We ran r2SCAN meta-GGA on In₃ScZn₂O₈ [R3̄m] (remark: without LO-TO splitting) and found that its highest zone-center phonon frequency is 606 cm-1. We ran PET-OMAD-S (machine-learned potential) on Ta5Pb [Cmmm] (remark: without LO-TO splitting) and found that its highest zone-center phonon frequency is 186 cm-1. When PdTi₂ScN [I4/mcm] is calculated with GGA-PBEsol (remark: without LO-TO splitting), the highest zone-center phonon frequency is 565 cm-1. We ran rVV10 on LiC₂N₃ [Cmcm] (remark: without LO-TO splitting) and found that its highest zone-center phonon frequency is 2281 cm-1. When Ta₃Ge₂Si₄ [C222] is calculated with GGA-PBEsol (remark: without LO-TO splitting), the highest zone-center phonon frequency is 405 cm-1. When Zr2TiNb6 [Fmmm] (at 6 GPa) is calculated with r2SCAN meta-GGA (remark: without LO-TO splitting), the highest zone-center phonon frequency is 197 cm-1. We ran PET-OMAD-S (machine-learned potential) on TiMo2CN2 [I4mm] (remark: without LO-TO splitting) and found that its highest zone-center phonon frequency is 619 cm-1. We ran HSE06 hybrid DFT on Zn₂HgCdMg₂Te₆ [P2] (-2.4% (001) biaxial strain) (remark: without LO-TO splitting) and found that its highest zone-center phonon frequency is 282 cm-1. We ran GGA-PBEsol on ordered Sc₀.₅Al₀.₅N [R3m] (+3% (0001) biaxial strain, out-of-plane dimension fixed) (remark: without LO-TO splitting) and found that its highest zone-center phonon frequency is 644 cm-1. We ran HSE06 hybrid DFT on Au₅Ta [C2/m] (remark: without LO-TO splitting) and found that its highest zone-center phonon frequency is 158 cm-1. When In5GaAs6 [P31m] is calculated with GGA-PBEsol (remark: without LO-TO splitting), the highest zone-center phonon frequency is 240 cm-1. When wurtz-stannite copper zinc silicon sulfide (at p = 5 GPa) is calculated with GGA-PBEsol (remark: without LO-TO splitting), the highest zone-center phonon frequency is 541 cm-1. When Mg3ZrPd4 [P4/mmm] is calculated with PET-OMat-S (machine-learned potential) (remark: without LO-TO splitting), the highest zone-center phonon frequency is 277 cm-1. When Pt₃YP [P4mm] (-2% (001) biaxial strain) is calculated with HSE06 hybrid DFT (remark: without LO-TO splitting), the highest zone-center phonon frequency is 458 cm-1. We ran r2SCAN meta-GGA on 2H-silicon carbide ([11̄00] axis strained uniaxially by +1.6%) (remark: without LO-TO splitting) and found that its highest zone-center phonon frequency is 842 cm-1. Measurements on unstrained SiC (3-layer polytype, F-43m) find a highest zone-centre phonon of 795 cm⁻¹ (Raman). When Ir₂FeMo [I4̄m2] is calculated with PET-OMat-S (machine-learned potential) (remark: without LO-TO splitting), the highest zone-center phonon frequency is 203 cm-1. When CoRuVSi₃ [R3m] (-2% (0001) biaxial strain) is calculated with GGA-PBEsol (remark: without LO-TO splitting), the highest zone-center phonon frequency is 383 cm-1. When TaPO5 [P4/nmm] is calculated with r²SCAN+D3(BJ) (remark: without LO-TO splitting), the highest zone-center phonon frequency is 1191 cm-1. When geversite (platinum diantimonide) (-2.25% (001) biaxial strain, out-of-plane dimension fixed) is calculated with GGA-PBEsol (remark: without LO-TO splitting), the highest zone-center phonon frequency is 212 cm-1. In the lab, unstrained PtSb2 (Pa-3) shows a highest zone-centre phonon of 202 cm⁻¹ (single crystal, 295 K, far-infrared reflectivity). We ran GGA-PBEsol on SnTaTi₂ [Cmcm] (remark: without LO-TO splitting) and found that its highest zone-center phonon frequency is 289 cm-1. We ran GGA-PBEsol on Rb₄HCl₃ [Cmmm] (at p = 2 GPa) (remark: without LO-TO splitting) and found that its highest zone-center phonon frequency is 546 cm-1. When AlTiIrNb [F4̄3m] is calculated with r2SCAN meta-GGA (remark: not the ground state; without LO-TO splitting), the highest zone-center phonon frequency is 312 cm-1. When Pd₂ScMg₂ [C2/m] ([001] axis strained uniaxially by +1.6%) is calculated with GGA-PBEsol (remark: without LO-TO splitting), the highest zone-center phonon frequency is 283 cm-1. We ran r2SCAN meta-GGA on OsV₂ [P3̄m1] (remark: without LO-TO splitting) and found that its highest zone-center phonon frequency is 304 cm-1.